| Compound | Symmetry | System | Method | Remark | Result | experimental value |
|---|---|---|---|---|---|---|
| RbKTl<sub>2</sub>Br<sub>4</sub> | P2/m | - | HSE06 | - | calculated density 4.509 g cm⁻³; average distance from each atom to its closest neighbor 3.385 Å; a 8.327 Å; cell parameter along the b axis 4.806 Å; c-axis length 8.326 Å; angle β between the conventional lattice vectors a and c 109.5 ° | - |
| ScAlSn | Cmcm | - | rSCAN | - | volume 21.2 Å3/atom | - |
| AlGa<sub>3</sub>AsSb<sub>3</sub> | Pmm2 | - | PBEsol | - | Voigt–Reuss–Hill shear modulus 33.14 GPa; VRH Young's modulus 83.13 GPa; ν (Hill average) 0.254; estimated Vickers hardness (empirical correlation) 5.005 GPa; longitudinal sound speed in the polycrystalline material 4.401 km s⁻¹ | - |
| TiNbCN | P4/mmm | - | r2SCAN | - | bulk modulus B<sub>0</sub> 301 GPa | - |
| Ir<sub>3</sub>Si | P4/mmm | - | HSE06 | - | ΔH<sub>f</sub> -0.22 eV/atom | Ir3Si (I4/mcm): formation enthalpy -36.7 kcal/mol, or -0.398 eV/atom (298 K) |
| ordered Sr<sub>0.25</sub>Ca<sub>0.75</sub>Ge | Cm | uniaxial ε_[100] = +2%, ε<sub>⊥</sub> = 0 | r2SCAN | - | average distance from each atom to its closest neighbor 2.875 Å; shortest Ge–X distance (X in the first shell) 2.585 Å; distance from germanium to the furthest atom in its first coordination sphere 2.614 Å | - |
| GaAl<sub>3</sub>P<sub>3</sub>Sb | Cm | -1% uniaxial strain parallel to [010] | GFN1-xTB (tight binding) | - | volume 22.3 Å3/atom | - |
| PbFI | P4/nmm | - | r2SCAN | - | volume 27.7 Å3/atom | volume 26.33 Å³/atom (293 K, diffraction) |
| GaAlAsSb | R3m | +3% [11-20]/[0001] shear strain | HSE06 | - | calculated direct band gap 0.463 eV | - |
| NaBaSF | P4/nmm | +3.6% uniaxial strain along [001] | r2SCAN | - | low-frequency dielectric constant 11.2 | - |
| Sc<sub>3</sub>SiO | P4/mbm | - | MS-B86bl | - | volume 16.5 Å3/atom | - |
| In<sub>5</sub>GaSb<sub>6</sub> | C222 | - | HSE06 | - | calculated VBM–CBM gap 0.31 eV | - |
| La<sub>2</sub>FeAlO<sub>6</sub> | I4/m | - | r2SCAN | not the ground state; doubtful | electron effective mass 2.32 m_e | - |
| SrLiAs | P-6m2 | - | PBEsol | - | frequency of the lowest Γ-point optical mode (negative values denote imaginary frequencies) 94.33 cm-1 | - |
| high-temperature hexagonal barium aluminum oxide | - | +3% uniaxial strain parallel to [0001] | PBEsol | - | strain energy 7.522 meV per atom; uniaxial stress (tension positive) 5.595 GPa | - |
| Zn<sub>2</sub>GeTe<sub>4</sub> | I-42m | - | WC | - | ΔH<sub>f</sub> -0.21 eV/atom | - |